Simulation summary

PBE+D3(BJ) gives LiAuTe in Fddd, #70 (remark: without LO-TO splitting) an ω_max(Γ) of 363 cm⁻¹. PET-OMat-S (machine-learned potential) predicts that KMgAs in P4/nmm, #129 (remark: without LO-TO splitting) has an ω_max(Γ) of 286 cm⁻¹. PET-OMAD-S+D3(BJ) (machine-learned potential) gives ordered In₀.₅Ga₀.₅Se in P3̄m1, #164 ((0001) biaxial strain, ε∥ = +2.4%, ε⊥ = 0) (remark: without LO-TO splitting) an ω_max(Γ) of 257 cm⁻¹. PBE+D3(BJ) gives H₄MgZnO₄ in C2/m, #12 (uniaxial ε_[010] = +1.5%, ε⊥ = 0) (remark: without LO-TO splitting) an ω_max(Γ) of 3704 cm⁻¹. PBEsol gives Rb₂BaZnF₆ in P4/mmm, #123 (remark: without LO-TO splitting) an ω_max(Γ) of 567 cm⁻¹. SevenNet-0 (machine-learned potential) gives Mg₃Pb₅O₈ in Imm2, #44 (remark: doubtful: it relaxed to a cell whose proportions differ from the given one's by over 8%; without LO-TO splitting) an ω_max(Γ) of 556 cm⁻¹. PBEsol predicts that TiGeO4 in Cmmm (+0.5% biaxial strain in the (010) plane) (remark: without LO-TO splitting) has an ω_max(Γ) of 791 cm⁻¹. PBEsol gives scandium oxide in R3̄, #148 (remark: without LO-TO splitting) an ω_max(Γ) of 647 cm⁻¹. In experiments on Sc2O3 (Ia-3), the highest zone-centre phonon is 669 cm⁻¹ (powder, Raman). PBE predicts that lanthanum disilicide in P6/mmm, #191 (same cell size and shape as LaGa₂) (remark: without LO-TO splitting) has an ω_max(Γ) of 271 cm⁻¹. r2SCAN+rVV10 gives indium monosulfide in C2/m, #12 (under biaxial strain of +1% in the (001) plane) (remark: without LO-TO splitting) an ω_max(Γ) of 298 cm⁻¹. In experiments on unstrained InS (Pnnm), the highest zone-centre phonon is 317.6 cm⁻¹ (single crystal, 300 K, Raman scattering). PBE predicts that cubic BaZrO3 in Pm-3m (+2% biaxial strain in the (111) plane) (remark: without LO-TO splitting) has an ω_max(Γ) of 453 cm⁻¹. Measurements on unstrained BaZrO3 (cubic perovskite, Pm-3m) find a highest zone-centre phonon of 516 cm⁻¹ (single crystal, infrared reflectivity with Kramers-Kronig analysis). PET-OMat-S (machine-learned potential) predicts that a free-standing 2D crystal of tin disulfide (remark: without LO-TO splitting) has an ω_max(Γ) of 348 cm⁻¹. SevenNet-l3i5 (machine-learned potential) predicts that Cu2TaN2Br in P-6m2 (remark: without LO-TO splitting) has an ω_max(Γ) of 443 cm⁻¹. MACE-MPA-0 (machine-learned potential) gives Fe₃Pd₄Ni₂Si₃ in P3̄m1, #164 (remark: without LO-TO splitting) an ω_max(Γ) of 322 cm⁻¹. PET-OMat-S (machine-learned potential) gives Ru2AlO4 in Fd-3m (remark: without LO-TO splitting) an ω_max(Γ) of 645 cm⁻¹. PBEsol predicts that Fe₃GaN in Pm3̄m, #221 (remark: without LO-TO splitting) has an ω_max(Γ) of 600 cm⁻¹. PBEsol predicts that InAlPAs in R3m (-1% biaxial strain in the (0001) plane) (remark: without LO-TO splitting) has an ω_max(Γ) of 389 cm⁻¹. PET-MAD-S 1.6 (machine-learned potential) gives zinc blende aluminum antimonide (uniaxial ε_[110] = +1.6%, ε⊥ = 0) (remark: without LO-TO splitting) an ω_max(Γ) of 302 cm⁻¹. Measurements on unstrained AlSb (F-43m) find a highest zone-centre phonon of 319 cm⁻¹ (infrared reststrahlen reflectivity). optB88-vdW predicts that thallium indium disulfide in I4/mcm, #140 (same cell size and shape as TlInSe₂) (remark: without LO-TO splitting) has an ω_max(Γ) of 302 cm⁻¹. CHGNet 0.3.0+D3(BJ) (machine-learned potential) gives half-Heusler ScAuSn (ε_[001] = +1.5%, uniaxial) (remark: without LO-TO splitting) an ω_max(Γ) of 132 cm⁻¹. LDA predicts that Heusler VFe₂Al (remark: without LO-TO splitting) has an ω_max(Γ) of 397 cm⁻¹. EAM (force field) predicts that Ni7Au in Fm-3m (remark: without LO-TO splitting) has an ω_max(Γ) of 290 cm⁻¹. MACE-MPA-0 (machine-learned potential) predicts that KLaSn₂O₆ in I4̄2m, #121 (remark: without LO-TO splitting) has an ω_max(Γ) of 697 cm⁻¹. vdW-DF-cx gives AgTaS₃ in R3c, #161 (remark: without LO-TO splitting) an ω_max(Γ) of 461 cm⁻¹.